Simulation summary

Experiment gives MnNi3 (alloy, Pm-3m) an ordered moment of 3.2 μB (for Mn, Neutron diffraction). MnNi3 (I4/mmm) was studied in DFT (r2SCAN) (remark: not the ground state), where its density of states within about 0.2 eV of the Fermi level equals 0.889 states/eV per atom, its mean Fermi velocity equals 2.543 10⁵ m/s, its spin polarisation near the Fermi level equals -62.64 % and its largest spin moment on one atom equals 3.493 μB.
tetragonal SrPdAgAs2 (P4/nmm) was studied in DFT (PBEsol), where its density of states within about 0.2 eV of the Fermi level equals 0.269 states/eV per atom, its shear modulus (Hill average) equals 29.86 GPa, its Young's modulus (Hill average) equals 80.36 GPa, its elastic constant C11 equals 121.0 GPa, its elastic constant C12 equals 63.25 GPa and its elastic constant C13 equals 71.46 GPa.
Within DFT (LDA), the (100) surface of ZrMoN (P4/nmm) (8.0 Å film) is found to have a density of states within about 0.2 eV of the Fermi level of 0.725 states/eV per atom.
Within DFT (PBEsol), the (100) surface of Hf3Si2 (P4/mbm) (7.0 Å film) is found to have a density of states within about 0.2 eV of the Fermi level of 1.040 states/eV per atom.
the rhombohedral Mg4IrCu2 (0001) surface (R-3m) (film thickness 14.1 Å) was studied in TASK, where its density of states within about 0.2 eV of the Fermi level equals 0.496 states/eV per atom.
The (111) surface of Ni3Sb (Pm-3m) (4.2 Å film) was studied in DFT (LDA) (remark: doubtful: the average over energy may be far from the value at the Fermi level itself, and can even change the other way), where its density of states within about 0.2 eV of the Fermi level equals 1.191 states/eV per atom.
tetragonal YSc2Ir3 (P4/mmm) was studied in DFT (LDA) (remark: doubtful), where its density of states within about 0.2 eV of the Fermi level equals 0.298 states/eV per atom.
the hexagonal ScCr6Ge6 (10-11) surface (P6/mmm) (film thickness 7.6 Å) was studied in DFT (r2SCAN) (remark: doubtful: the cells may be in different spin or electronic states, so their differences needn't come from the stated change), where its density of states within about 0.2 eV of the Fermi level equals 0.568 states/eV per atom.